First-principles data

Q: What does r2SCAN with HSE06 band edges give for an O interstitial (O_{i}) in CsTa3O6(SeO3)2 [P-3m1, No. 164] (remark: further charges may be stable)?
A: The zero-phonon line for hole capture in charge state -1 is 2.29 eV.

Q: What does r2SCAN meta-GGA give for the 193Ir Mössbauer spectrum of Bi2PtIrO8 [P2/m]?
A: The nuclear quadrupole splitting of Ir is 1.95 mm/s, the principal component of the electric field gradient at the iridium site is 12.6 ×10²¹ V/m² and the (V_xx − V_yy)/V_zz at the Ir site is 0.20.

When As2Te3 (C2/m) is measured, the band gap is 1.0 eV (monoclinic, 0 K).
Q: What does rev-vdW-DF2 give for α-As2Te3 [C2/m, No. 12]?
A: The calculated band gap E_g is 0.41 eV.

Task: estimate the r2SCAN meta-GGA result for NaSiBO4 [P63, No. 173] (remark: signs depend on the cell's orientation).
Answer: second-order NLO tensor element d31 -0.08 pm/V and second-order NLO tensor element d33 0.08 pm/V

Task: estimate the HSE06 hybrid DFT result for BaTaNiS3 [P21/m].
Answer: calculated minimum direct band gap 0.73 eV, calculated SOC-corrected band gap 0.68 eV and calculated direct band gap with SOC 0.71 eV

Q: What does r2SCAN with HSE06 band edges give for C on Al's site in Al6C3N2 [R-3m] (site 6c at 0 0 0.19, in the growth that favours it most) (remark: further charges may be stable)?
A: The ΔE_f(q = +1) with the Fermi energy at the VBM is 1.86 eV.

Q: What does r2SCAN+rVV10 give for Ba2As [Fm-3m, No. 225]?
A: The formation energy relative to the convex hull is 13 meV atom⁻¹, the cohesive energy per atom is 3.64 eV/atom, the N(E_F) is 0.33 per eV per atom, the γ_bare is 2.31 mJ/(mol K²) and the ρ is 4.89 g cm⁻³.

Task: estimate the r2SCAN meta-GGA result for La8NiAu2 [C2/m, No. 12].
Answer: principal component of the electric field gradient at the gold site 20.3 ×10²¹ V/m² and (V_xx − V_yy)/V_zz at the Au site 0.36

Task: estimate the r2SCAN meta-GGA result for CsVO3 [Pbcm, No. 57] (at a temperature of 300 K).
Answer: lattice thermal conductivity along the a axis 0.55 W m⁻¹ K⁻¹, lattice thermal conductivity κ_l in the b direction 0.76 W m⁻¹ K⁻¹ and lattice thermal conductivity κ_l in the c direction 2.5 W m⁻¹ K⁻¹

Task: estimate the r2SCAN meta-GGA result for Hf2V3Pt [R-3m, No. 166].
Answer: energy width ΔE of the hyperbolic window 0.00 eV

Q: What does r2SCAN meta-GGA give for the 193Ir Mössbauer effect in Ni4Rh3Ir2 [C2/m, No. 12]?
A: The nuclear quadrupole splitting of Ir is 0.74 mm/s, the principal component of the electric field gradient at the iridium site is 4.74 ×10²¹ V/m² and the (V_xx − V_yy)/V_zz at the Ir site is 0.27.

Q: What does r2SCAN meta-GGA give for the 197Au Mössbauer effect in AuGeP2 [I-42d, No. 122]?
A: The nuclear quadrupole splitting of Au is 0.85 mm/s, the principal component of the electric field gradient at the gold site is 8.04 ×10²¹ V/m² and the (V_xx − V_yy)/V_zz at the Au site is 0.00.

Measurements on Rh2CuSn (Fm-3m) find a volume of 14.51 Å³/atom (diffraction).
Q: What does MS2 give for Heusler Rh2CuSn?
A: The cell volume per atom is 14.4 Å³/atom.

Q: What does GW (G0W0@HSE06) give for AgCuHgSiSe4 [I-4]?
A: The calculated band gap E_g is 1.13 eV.

Q: What does r2SCAN+rVV10 with HSE06 band edges give for Fm-3m CeO2(111) on F-43m BP(111)B?
A: The barrier height for holes going from the film to the substrate is -2.62 eV and the barrier height for electrons going from the substrate to the film is -1.09 eV.

Task: estimate the r2SCAN meta-GGA result for Sr3AuIn3 [C2/m, No. 12].
Answer: principal component of the electric field gradient at the gold site -20.5 ×10²¹ V/m², (V_xx − V_yy)/V_zz at the Au site 0.04, abs(C_Q) for Au 271 MHz and max. NQR freq. (Au) 135 MHz

Task: estimate the r2SCAN meta-GGA result for the 197Au Mössbauer effect in Ca4AuSnN2 [Amm2, No. 38].
Answer: nuclear quadrupole splitting of Au -4.59 mm/s, principal component of the electric field gradient at the gold site -43.2 ×10²¹ V/m² and (V_xx − V_yy)/V_zz at the Au site 0.09

Q: What does r2SCAN meta-GGA give for amorphous W61Si27Mg12 (remark: a learned potential made the glass; the density missed its lab check)?
A: The mean coordination by solid-angle shells is 12.143 and the mean bond length by solid-angle shells is 2.825 Å.

Task: estimate the r2SCAN meta-GGA result for Cr2IrC [P63/mmc, No. 194].
Answer: principal component of the electric field gradient at the iridium site -9.27 ×10²¹ V/m² and (V_xx − V_yy)/V_zz at the Ir site 0.06

Task: estimate the r2SCAN+rVV10 result for PbHgCl4 [C2/c, No. 15].
Answer: principal component of the electric field gradient at the mercury site -20.9 ×10²¹ V/m², (V_xx − V_yy)/V_zz at the Hg site 0.10, abs(C_Q) for Hg 196 MHz and max. NQR freq. (Hg) 98.0 MHz

Q: What does r2SCAN meta-GGA give for SrLaO2(O2) [Cm, No. 8]?
A: The Sr RMS displacement per axis at 0 K is 0.041 angstrom, the La RMS displacement per axis at 0 K is 0.034 angstrom and the O RMS displacement per axis at 0 K is 0.068 angstrom.

Task: estimate the r2SCAN with spin–orbit coupling result for MoPt9Al2 [P4/mmm, No. 123].
Answer: magnetic anisotropy constant K 0.35 MJ/m³ and E_MAE 0.39 meV per magnetic atom

Task: estimate the r2SCAN meta-GGA result for the Sc0.9Zr0.1O1.55–GaN interface (remark: a learned potential made the glass).
Answer: density ρ of the insulating film 3.889 g cm⁻³ and gate dielectric optical permittivity ε_opt 4.226

Task: estimate the r2SCAN meta-GGA result for Ca2AlSi2 [Immm].
Answer: light transmittance τ_v of a 10 nm layer 30 %

Task: estimate the r2SCAN+rVV10 result for Y5InSe4 [I4/m, No. 87].
Answer: lowest plasmon energy ħω_pl 12.04 eV and energy width ΔE of the hyperbolic window 0.00 eV

Q: What does r2SCAN meta-GGA give for VMoPt2 [P4/mmm]?
A: The abs(C_Q) for Mo is 0.428 MHz, the max. NQR freq. (Mo) is 0.128 MHz, the principal component of the electric field gradient at the platinum site is -7.59 ×10²¹ V/m² and the (V_xx − V_yy)/V_zz at the Pt site is 0.50.

Task: estimate the r2SCAN with spin–orbit coupling result for free holes in melilite-type Ba2ZnGe2OS6.
Answer: maximum power factor divided by relaxation time at 600 K 16 ×10¹⁰ W/(m K² s) and maximum power factor divided by relaxation time at 900 K 17 ×10¹⁰ W/(m K² s)

Task: estimate the r2SCAN with spin–orbit coupling result for Mn3FeAs4 [P2/m, No. 10].
Answer: magnetic anisotropy constant K 0.23 MJ/m³, E_MAE 0.049 meV per magnetic atom, anisotropy field 0.51 T, magnetic hardness parameter κ 0.47 and upper limit of the energy product 259 kJ/m³

Q: What does r2SCAN meta-GGA give for ScPtAl5 [P4/mmm, No. 123]?
A: The principal component of the electric field gradient at the platinum site is 8.06 ×10²¹ V/m² and the (V_xx − V_yy)/V_zz at the Pt site is 0.00.

Q: What does r2SCAN with HSE06 band edges give for a Si interstitial (Si_{i}) in chalcopyrite ZnSiP2 [I-42d, No. 122]?
A: The trap level E_t − E_v (3+/4+) is 0.13 eV, the trap depth E_c − E_t (3+/4+) is 1.85 eV, the trap level E_t − E_v (2+/3+) is 0.27 eV and the trap depth E_c − E_t (2+/3+) is 1.72 eV.

Q: What does r2SCAN meta-GGA give for RhPtAl2 [P4/mmm, No. 123]?
A: The principal component of the electric field gradient at the platinum site is -10.1 ×10²¹ V/m², the (V_xx − V_yy)/V_zz at the Pt site is 0.00 and the principal component of the electric field gradient at the rhodium site is -0.54 ×10²¹ V/m².

Task: estimate the r2SCAN meta-GGA result for the 197Au Mössbauer effect in AuTi4N3 [P63/mmc, No. 194].
Answer: nuclear quadrupole splitting of Au -3.55 mm/s, principal component of the electric field gradient at the gold site -33.5 ×10²¹ V/m² and (V_xx − V_yy)/V_zz at the Au site 0.00